DFT results

GGA-PBEsol run on ZnIn2Se4 in P-42m (remark: without LO-TO splitting) finished: ω_max(Γ) = 211 cm⁻¹
HSE run on VWSi2C4 in P3m1 (remark: without LO-TO splitting) finished: ω_max(Γ) = 864 cm⁻¹
r²SCAN run on Ga5P4Sb in Cm (remark: without LO-TO splitting) finished: ω_max(Γ) = 378 cm⁻¹
rVV10 run on In₄S₃SeTe₂ in #160 (remark: without LO-TO splitting) finished: ω_max(Γ) = 248 cm⁻¹
MACE-MPA-0 (machine-learned potential) run on MoVTi₂N₂ in #44, ε = -3% along [001], all other strain components zero (remark: without LO-TO splitting) finished: ω_max(Γ) = 608 cm⁻¹
r2SCAN+D3(BJ) run on PbCdSeTe in #156 (remark: without LO-TO splitting) finished: ω_max(Γ) = 178 cm⁻¹
GGA-PBEsol run on AgZrIn in #194 (remark: without LO-TO splitting) finished: ω_max(Γ) = 205 cm⁻¹
SevenNet-l3i5 (machine-learned potential) run on ZnNa₃F₆ in #146 (remark: without LO-TO splitting) finished: ω_max(Γ) = 382 cm⁻¹
r²SCAN run on Zn₃SnSSe₃ in #25 (remark: without LO-TO splitting) finished: ω_max(Γ) = 290 cm⁻¹
r²SCAN run on TeS in #1, -2% equibiaxial strain in (001) (remark: doubtful: it relaxed to a cell whose proportions differ from the given one's by over 8%; without LO-TO splitting) finished: ω_max(Γ) = 427 cm⁻¹
PET-OMat-S+D3(BJ) (machine-learned potential) run on GeF4 in I-43m, at 6 GPa (remark: without LO-TO splitting) finished: ω_max(Γ) = 728 cm⁻¹
GGA-PBEsol run on YRu2RhB2 in Cmmm (remark: without LO-TO splitting) finished: ω_max(Γ) = 631 cm⁻¹
GGA-PBEsol run on Al₄TiAg₃ in #123, lattice parameters set to Ag₃CoAl₄ values (remark: without LO-TO splitting) finished: ω_max(Γ) = 350 cm⁻¹
HSE run on NiRuSc₂ in #123, at 5 GPa (remark: without LO-TO splitting) finished: ω_max(Γ) = 339 cm⁻¹
HSE06+D3(BJ) run on Pt₂SnS₄Se₂ in #156 (remark: without LO-TO splitting) finished: ω_max(Γ) = 357 cm⁻¹
SevenNet-0 (machine-learned potential) run on hexagonal SnFe₃, shear strain of +3.6% between the [11-20] and [0001] directions (remark: without LO-TO splitting) finished: ω_max(Γ) = 210 cm⁻¹
PET-OMat-S (machine-learned potential) run on beta-CuPd (remark: without LO-TO splitting) finished: ω_max(Γ) = 209 cm⁻¹
PET-OMat-S (machine-learned potential) run on Al₂C in #164, lattice parameters set to Al₂B values (remark: without LO-TO splitting) finished: ω_max(Γ) = 594 cm⁻¹
PET-OMat-S (machine-learned potential) run on cubic LaFeO3 in Pm-3m (remark: without LO-TO splitting) finished: ω_max(Γ) = 612 cm⁻¹; vs observed: LaFeO3 (Pnma): highest zone-centre phonon = 642 cm⁻¹ (at 80 K, by Raman scattering, on a powder)
r²SCAN run on InZr3 in I4/mmm (remark: without LO-TO splitting) finished: ω_max(Γ) = 202 cm⁻¹
r²SCAN run on Li₆S₂Se in #139, +1.5% equibiaxial strain in (001) (remark: without LO-TO splitting) finished: ω_max(Γ) = 478 cm⁻¹
r²SCAN run on Na2CuSiS2Se2 in Fmm2 (remark: without LO-TO splitting) finished: ω_max(Γ) = 508 cm⁻¹
GGA-PBEsol run on SnCd₄GeO₈ in #12, +1.5% equibiaxial strain in (010) (remark: without LO-TO splitting) finished: ω_max(Γ) = 602 cm⁻¹
CHGNet 0.3.0 (machine-learned potential) run on Ni5Al3 in Cmmm, +3% biaxial strain in the (010) plane, other dimensions held (remark: doubtful: it relaxed to a cell whose proportions differ from the given one's by over 8%; without LO-TO splitting) finished: ω_max(Γ) = 294 cm⁻¹
SevenNet-l3i5 (machine-learned potential) run on RbCrS2 in R3m, +2% biaxial strain in the (10-10) plane, other dimensions held (remark: without LO-TO splitting) finished: ω_max(Γ) = 285 cm⁻¹
GGA-PBEsol run on Zn₂BeS₃ in #44 (remark: without LO-TO splitting) finished: ω_max(Γ) = 545 cm⁻¹
PET-MAD-S 1.6 (machine-learned potential) run on KNbO3 in P4mm, -3% uniaxial strain along [001] (remark: without LO-TO splitting) finished: ω_max(Γ) = 559 cm⁻¹; vs observed: unstrained KNbO3 (orthorhombic perovskite, Amm2): highest zone-centre phonon = 602 cm⁻¹ (ceramic, 300 K, Raman scattering)
LDA run on SnO in #29, at 6 GPa (remark: without LO-TO splitting) finished: ω_max(Γ) = 493 cm⁻¹
GGA-PBEsol run on Cd₂OSe in #156, at 1 GPa (remark: without LO-TO splitting) finished: ω_max(Γ) = 411 cm⁻¹
r²SCAN run on Bi-I, under uniaxial strain of +3% in the [1-100] direction (remark: without LO-TO splitting) finished: ω_max(Γ) = 113 cm⁻¹; vs observed: unstrained Bi (A7, R-3m): highest zone-centre phonon = 2.9 THz (A1g mode, pump-probe coherent phonon)
r²SCAN run on Zn5S4Te in R3m, at 4.5 GPa (remark: without LO-TO splitting) finished: ω_max(Γ) = 364 cm⁻¹
r²SCAN run on WKCsO₂F₄ in #8, +1.5% equibiaxial strain in (001) (remark: without LO-TO splitting) finished: ω_max(Γ) = 883 cm⁻¹